Simulation summary

Crystal & Space group & System & lab value & Theory & Remark & Result \\
\hline
FeIr₃Sn₄ & R3 & - & - & DFT-PBEsol & not the ground state & lattice constant a 7.268 Å; lattice constant c 8.870 Å; density 13.59 g/cm³; mean distance to the nearest neighbour 2.672 Å; shortest distance from Ir to its first shell of neighbours 2.670 Å; longest distance from Ir to its first shell of neighbours 3.177 Å \\
RbCaInP₂ & P4̄m2 & under biaxial strain of +2.4% in the (001) plane & - & DFT-PBEsol & - & lattice constant a 4.731 Å; lattice constant c 7.689 Å; density 2.917 g/cm³; mean distance to the nearest neighbour 2.880 Å; shortest distance from P to its first shell of neighbours 2.751 Å; longest distance from P to its first shell of neighbours 2.751 Å \\
TiV & P6̄m2 & - & - & DFT-PBE & - & lattice constant a 2.785 Å; lattice constant c 4.608 Å; density 5.302 g/cm³; mean distance to the nearest neighbour 2.785 Å; shortest distance from V to another atom 2.785 Å \\
Sc₂InN₃ & C2/m & ordering with C2/m symmetry, 50% of pairs unlike & - & DFT-r2SCAN & - & lattice constant a 16.72 Å; lattice constant b 3.231 Å; lattice constant c 5.594 Å; density 5.745 g/cm³; mean distance to the nearest neighbour 2.252 Å; β of the conventional cell 109.2 ° \\
Ca3CoNb2O9 & P1 & - & - & PBE+U & - & lattice constant a 5.573 Å; lattice constant b 5.620 Å; lattice constant c 6.937 Å \\
MnFePtNi₅ & P4/mmm & - & - & DFT-PBEsol & - & lattice constant a 3.587 Å; lattice constant c 7.103 Å; density 10.89 g/cm³; mean distance to the nearest neighbour 2.502 Å; shortest distance from Mn to its first shell of neighbours 2.491 Å; longest distance from Mn to its first shell of neighbours 2.536 Å \\
Ru₃Cu₂NiAl₆ & Cmmm & -1.2% [010] uniaxial strain & - & DFT-r2SCAN & - & lattice constant a 4.287 Å; lattice constant b 12.68 Å; lattice constant c 5.678 Å; density 7.004 g/cm³; mean distance to the nearest neighbour 2.526 Å; shortest distance from Ru to its first shell of neighbours 2.505 Å \\
Mg₃ZnSn₂O₈ & R3̄m & +1.6% [0001] uniaxial strain & - & DFT-PBEsol & - & lattice constant a 6.068 Å; lattice constant c 15.07 Å; density 5.220 g/cm³; mean distance to the nearest neighbour 2.012 Å; shortest distance from O to its first shell of neighbours 1.981 Å; longest distance from O to its first shell of neighbours 2.105 Å \\
AgCu₂Sn & Amm2 & under biaxial strain of +1% in the (100) plane & - & DFT-PBEsol & - & lattice constant a 4.328 Å; lattice constant b 5.720 Å; lattice constant c 10.06 Å; density 9.434 g/cm³; mean distance to the nearest neighbour 2.680 Å; shortest distance from Ag to its first shell of neighbours 2.693 Å \\
CuFe & P6̄m2 & - & - & DFT-PBEsol & - & lattice constant a 2.473 Å; lattice constant c 4.230 Å; density 8.848 g/cm³; mean distance to the nearest neighbour 2.473 Å; shortest distance from Cu to its first shell of neighbours 2.473 Å; longest distance from Cu to its first shell of neighbours 2.552 Å \\
NaNO2 & Imm2 & -1.2% biaxial strain in the (100) plane & NaNO2 (Imm2): a = 3.518, b = 5.382, c = 5.535 Å (120 K, on the paper's own axes); unstrained NaNO2 (Imm2): density = 2.17 g/cm³ (293 K, from specific gravity) & DFT-PBEsol & - & lattice constant a 3.593 Å; lattice constant b 5.353 Å; lattice constant c 5.454 Å; density 2.185 g/cm³; mean distance to the nearest neighbour 1.564 Å; shortest distance from O to its first shell of neighbours 1.266 Å \\
Cu₂SnHfO₄ & Cm & - & - & rev-vdW-DF2 & - & lattice constant a 5.631 Å; lattice constant b 5.413 Å; lattice constant c 7.296 Å; density 7.441 g/cm³; mean distance to the nearest neighbour 2.103 Å; β of the conventional cell 101.5 ° \\
WC-type MoN & P-6m2 & - & a = 2.87, c = 2.81 Å (Bh); MoN (hexagonal): density = 9.18 g/cm³ (theoretical (full) density) & DFT-r2SCAN & - & lattice constant a 2.862 Å; lattice constant c 2.841 Å; density 9.063 g/cm³; mean distance to the nearest neighbour 2.179 Å; shortest distance from Mo to another atom 2.179 Å \\
Ta3NbO10 & Amm2 & -1.2% biaxial strain in the (001) plane & - & DFT-PBEsol & - & lattice constant a 7.045 Å; lattice constant b 7.059 Å; lattice constant c 9.543 Å; density 5.568 g/cm³; mean distance to the nearest neighbour 1.861 Å; shortest distance from O to its first shell of neighbours 1.842 Å \\
InGa4P3As2 & R3m & - & - & DFT-PBEsol & - & lattice constant a 3.969 Å; lattice constant c 48.69 Å; density 4.774 g/cm³; mean distance to the nearest neighbour 2.388 Å; shortest distance from P to its first shell of neighbours 2.343 Å; longest distance from P to its first shell of neighbours 2.485 Å \\
Si₂GeO₆ & C222 & under biaxial strain of +1% in the (001) plane & - & DFT-r2SCAN & - & lattice constant a 5.171 Å; lattice constant b 9.114 Å; lattice constant c 5.587 Å; density 2.835 g/cm³; mean distance to the nearest neighbour 1.625 Å; shortest distance from Ge to its first shell of neighbours 1.729 Å \\
CoCdSb₂S₂ & Pm & under biaxial strain of -1% in the (001) plane & - & DFT (LDA) & - & lattice constant a 5.110 Å; lattice constant b 3.682 Å; lattice constant c 6.256 Å; density 6.759 g/cm³; mean distance to the nearest neighbour 2.387 Å; shortest distance from Cd to its first shell of neighbours 2.556 Å \\
CuInO2 & P4mm & - & - & DFT-PBE & - & lattice constant a 4.012 Å; density 6.536 g/cm³; mean distance to the nearest neighbour 2.077 Å \\
Rh₅PtB₆ & R32 & under biaxial strain of +1% in the (0001) plane & - & DFT-PBEsol & - & lattice constant a 5.985 Å; lattice constant c 11.78 Å; density 10.56 g/cm³; mean distance to the nearest neighbour 2.074 Å; shortest distance from Rh to its first shell of neighbours 2.193 Å; longest distance from Rh to its first shell of neighbours 2.231 Å \\
In2GaAlS5O & Cm & - & - & DFT-PBEsol & - & lattice constant a 15.30 Å; lattice constant b 3.564 Å; lattice constant c 7.172 Å; density 4.414 g/cm³; mean distance to the nearest neighbour 2.267 Å; β of the conventional cell 104.8 ° \\
Ti₆CN₅ & C2/m & under biaxial strain of -3% in the (001) plane & - & DFT-PBE & - & lattice constant a 9.246 Å; lattice constant b 4.128 Å; lattice constant c 6.127 Å; density 5.514 g/cm³; mean distance to the nearest neighbour 2.064 Å; shortest distance from N to its first shell of neighbours 2.064 Å \\
FeCo5Pt6 & Cmmm & - & - & DFT-PBE & - & lattice constant a 5.399 Å; lattice constant b 22.41 Å; lattice constant c 2.693 Å; density 15.50 g/cm³; mean distance to the nearest neighbour 2.663 Å; shortest distance from Pt to its first shell of neighbours 2.656 Å \\
Li₂HOCl & Pnma & under biaxial strain of -1.2% in the (001) plane & - & DFT-PBEsol & - & lattice constant a 9.533 Å; lattice constant b 5.345 Å; lattice constant c 5.617 Å; density 1.540 g/cm³; mean distance to the nearest neighbour 1.609 Å; shortest distance from Li to its first shell of neighbours 1.914 Å \\
ZrMoRu₂N₂ & P4mm & pressure: 4 GPa & - & DFT (LDA) & - & lattice constant a 2.952 Å; lattice constant c 8.338 Å; density 9.540 g/cm³; mean distance to the nearest neighbour 2.047 Å; shortest distance from Zr to its first shell of neighbours 2.134 Å; longest distance from Zr to its first shell of neighbours 2.134 Å \\